Calculated properties

Crystal	Space group	Case	Theory	Calculated smallest direct gap [eV]	measured
S4SnTi	-	2D sheet, in-plane strain: +2.4%, biaxial	DFT (PBE)	0.668	-
ScInN2	P4/mmm	-1.5% uniaxial strain along [100]	GW (G0W0@PBEsol)	1.437	-
In2Ga2SeTe3	Fmm2	+3% biaxial strain in the (100) plane, other dimensions held	HSE06 hybrid DFT	1.216	-
GaTe	-	sheet	HSE06@PBE	2.334	-
Sc2In3AlN6	Pm	-	HSE06 hybrid DFT	2.908	-
GaAl3PAs3	Pm	-	PBEsol+D3(BJ)	1.278	-
ordered Ge0.75Si0.25O2	Cmmm	+1.5% biaxial strain parallel to (100)	PBE0@PBE	4.061	-
wurtzite CSi	-	-0.5% uniaxial deformation along [0001]	GW (G0W0@PBE)	4.910	unstrained CSi (3C, F-43m): smallest direct gap = 6.0 eV (298 K)
1T-Se2Sn	-	-	GW (G0W0@PBEsol)	1.314	smallest direct gap = 1.62 eV (CdI2 type, single crystal, 300 K, forbidden direct transitions, optical absorption edge)
BF4Rb	Cmcm	-	HSE06 hybrid DFT	9.807	-
rock-salt ClLi	-	under 12 GPa pressure	GW (G0W0@LDA)	9.997	ClLi (Fm-3m) at ambient pressure: band gap = 9.33 eV
hexagonal BN	-	ε_biax = +2.4% in the (0001) plane, all other strains zero	HSE06@PBE	4.621	BN (hexagonal (layered), P63/mmc): smallest direct gap = 6.42 eV (film, 300 K, photocurrent excitation spectroscopy)